GaAl3S6 (Cm), (010) surface, 5.4 Å film by HSE06@PBE → IP 6.6 eV
Al4TeSeS2, neutral Se vacancy in a sheet, 32-atom cell by r2SCAN meta-GGA (remark: doubtful) → electron affinity (EA) 4.0 eV
ZnHgCdTe3 (Imm2, #44) by DFT (PBEsol) → E_form -0.3 eV atom⁻¹
cubic aluminum antimonide by PET-OMAD-S (machine-learned potential) → E_form -0.1 eV atom⁻¹; vs experiment: formation enthalpy -50.4 kJ/mol
Co2PdSi6 (10-10) (P-3m1, #164), 13.1 Å thick film by CHGNet 0.3.0 (machine-learned potential) → surface energy per unit area 1.1 J m⁻²
Hg2PBr (R3m), (11-20) surface, 4.3 Å film by DFT (PBE) → electron affinity (EA) 3.9 eV
CdCl2-type cobalt chloride, ultrathin sheet, layer number N = 1 by HSE06 hybrid DFT → magnetic moment per atom 1.0 Bohr magnetons per atom
LaLuO3 (Pnma), (100) surface, 6.0 Å film by DFT (PBE) → IP 5.2 eV
MoBaAs2O8 (C2/m, #12) by DFT (PBE) → magnetic moment per atom 0.2 Bohr magnetons per atom
WNbC (P4/nmm, #129) by DFT (PBEsol) → near-Fermi-level density of states (DOS, window half-width ≈ 0.4 eV) 0.498 states/eV per atom
Al3GaP2As2 (P1, #1), Ge at the Al position (Ge_Al) (next to 1 As and 3 P), sublattice concentration 1/12 by DFT (PBEsol) → cell parameter a 3.947 Å, b-axis lattice constant 6.812 Å, c-axis lattice parameter 6.816 Å, average distance from the dopant site to its 4 nearest neighbors 2.426 Å, relative change in volume per atom 0.102 %
Al3GaO6 (11-20) (R-3, #148), 4.9 Å thick film by DFT (PBEsol) → IP 7.4 eV